Computed values

Crystal, Symmetry, System, Theory, Remark, Result, experiment
monoclinic CsBaSb4, "Pm, No. 6", "+1% biaxial strain in (100), no Poisson relaxation", PBE+D3, -, DOS within ~0.2 eV of EF 0.309 states/eV per atom, -
gold, -, -, PBEsol, -, mean atomic volume 17.0 Å³ per atom, "volume 16.88 Å³/atom (293 K, diffraction)"
Hf2VCN2, Immm, +2.4% biaxial strain in the (001) plane, PBE, doubtful, DOS within ~0.2 eV of EF 0.503 states/eV per atom; E(ε) − E(0) 21.43 meV/atom; average in-plane stress (tensile positive) 12.59 GPa, -
cubic Sr2CrPbO6, "Fm-3m, No. 225", -, LDA+U, -, DOS within ~0.2 eV of EF 0.592 states/eV per atom; maximum atom-resolved spin moment 2.406 Bohr magnetons, -